{"compound": "rocksalt ScN", "method": "DFT (PBE)", "average volume per atom [Å³/atom]": 11.5, "experiment": "volume = 10.94 Å³/atom (diffraction)"}
{"compound": "CoNiSi", "space_group": "F-43m, No. 216", "method": "MACE-MPA-0 (machine-learned potential)", "average volume per atom [Å³/atom]": 13.1}
{"compound": "SnSe2", "space_group": "Fd-3m, No. 227", "method": "PET-OMAD-S (machine-learned potential)", "average volume per atom [Å³/atom]": 26.0, "experiment": "SnSe2 (P-3m1): volume = 25.74 Å³/atom (diffraction)"}
{"compound": "HfTiO4", "space_group": "I-4m2", "method": "DFT (PBE)", "average volume per atom [Å³/atom]": 12.9}